With PBEsol+D3(BJ), we obtain for the neutral oxygen self-interstitial in corundum-type Ga2O3 (40-atom supercell, Ga-rich conditions) (remark: doubtful: it includes the strain energy of another functional's geometry) an energy of formation of 6.11 eV.

Calculations on neutral antisite aluminum on the indium sublattice (next to 4 As) in monoclinic Al2In3P2As3 [Cm, No. 8] (30 atoms/cell) with DFT-PBE yield a mean outward displacement of first-shell atoms from the defect site of -0.146 Å and a maximum host-atom displacement of 0.173 Å.

With rev-vdW-DF2, we obtain for a niobium substitutional on tungsten in trigonal MoWS3Se [P3m1, No. 156] (on 1 of 4 sublattice sites) a substitutional energy of -0.90 eV.

Calculations on a (100)-oriented orthorhombic NiTiGe surface [Pnma, No. 62] (film thickness 12.4 Å) with revTPSS (remark: doubtful: it includes the strain energy of another functional's geometry) yield a surface energy σ of 2.70 J/m2.

With DFT-PBEsol, we obtain for a (11-20)-oriented rhombohedral HgK4P2 surface [R-3m, No. 166] (film thickness 5.6 Å) an average distance from each atom to its closest neighbor of 2.830 Å, a height difference between the highest and lowest nuclei in the film of 3.306 Å and a minimum distance between any two atoms of 2.388 Å.

With DFT-PBEsol, we obtain for a copper substitutional on palladium (site 2 of 2) in monoclinic Pd3Co4 [C2/m, No. 12] (11.1% Cu-doped) (remark: doubtful: the average over energy may be far from the value at the Fermi level itself, and can even change the other way) a density of states N(E) averaged over approximately E_F ± 0.4 eV of 0.989 states/eV per atom and a spin polarisation near the Fermi level of -62.34 %.

With DFT (LDA), we obtain for the (010) surface of HfSnO4 [Cmmm] (6.8 Å film) a valence band maximum below the vacuum level of 7.88 eV.

Calculations on a neutral hafnium vacancy in trigonal HfTi2CN2 [P-3m1, No. 164] (24 atoms/cell) with LAK yield a density of states N(E) averaged over approximately E_F ± 0.4 eV of 0.192 states/eV per atom.

Calculations on a (11-20)-oriented trigonal ZnCdS2 surface [P3m1, No. 156] (film thickness 6.0 Å) with AM05 (remark: doubtful: it includes the strain energy of another functional's geometry) yield a surface energy σ of 0.39 J/m2.

With DFT-PBEsol, we obtain for a sheet of H2Al2SO3 (remark: doubtful: the cell and its end members may not have kept one structure) an E_mix (reference: HAlO2 and HAlS2 sheets of the same type) of 26.60 meV atom⁻¹.

Calculations on GeC2O6 [C222] with DFT-PBE yield a m_e* of 0.74 m0.

With PBE+D3(BJ), we obtain for monoclinic NbTaPdS6 [Cm, No. 8] an a-axis lattice constant of 11.57 Å, a b-axis length of 3.240 Å and a lattice constant c of 9.823 Å.

Calculations on the (100) surface of PbGeSSe [Pmn21] (8.0 Å film) with DFT-PBE yield a calculated E_g of 0.96 eV.

With MACE-MPA-0 (machine-learned potential), we obtain for the (010) surface of Y2O3 [Pccn] (18.2 Å film) a surface energy σ of 0.51 J/m2. When Y2O3 (cubic, Ia-3) is measured, the mean surface energy is 1.66 J/m² (surface enthalpy).

Calculations on breithauptite (NiSb) [P63/mmc] with DFT-PBE yield a cell volume per atom of 17.9 Å^3/atom. When NiSb (P63/mmc) is measured, the volume is 17.22 Å³/atom (diffraction).

With DFT-r2SCAN, we obtain for a (101)-oriented tetragonal Pb2Pd surface [I4/mcm, No. 140] (film thickness 6.7 Å) a vacuum work function of 3.99 eV.

With DFT-PBEsol, we obtain for a (10-10)-oriented rhombohedral AgAu surface [R-3m, No. 166] (film thickness 6.8 Å) (remark: doubtful: it includes the strain energy of another functional's geometry) a surface energy σ of 1.43 J/m2.

With DFT-PBE, we obtain for monoclinic B12GeC2 [Cm, No. 8] (remark: doubtful: it includes the strain energy of another functional's geometry) an alloy formation enthalpy from the Cm parent compounds B4C and B4Ge of -35.53 meV atom⁻¹.

With DFT-r2SCAN, we obtain for the (11-20) surface of HfSe [P-6m2] (5.2 Å film) a surface energy σ of 1.43 J/m2.

Calculations on a bismuth substitutional on germanium (site 5 of 5) in monoclinic SiGe [Cm, No. 8] (on 1 of 15 sublattice sites) with DFT-PBEsol yield a substitutional energy of 1.53 eV.

With DFT (LDA), we obtain for a sheet of Bi2SSe2 [R-3m] (3 layers) a valence band maximum below the vacuum level of 5.76 eV.

With DFT-PBE, we obtain for the (001) surface of Ni [Fm-3m] (13.9 Å film) a net spin moment of 0.65 μB per atom.

With DFT-HSE06, we obtain for C substituting for N (next to 2 B) in a sheet of AlBN2 (1 in 16) (remark: doubtful) a calculated largest gap near E_F of 2.600 eV and a net spin magnetisation per cell of 1 Bohr magnetons.

Calculations on a (11-20) film of LuLaO3 (ca. 8 Å thick, in the ordered crystal's own setting, outermost La sites occupied by Y) with DFT-PBE yield a valence band maximum below the vacuum level of 4.43 eV.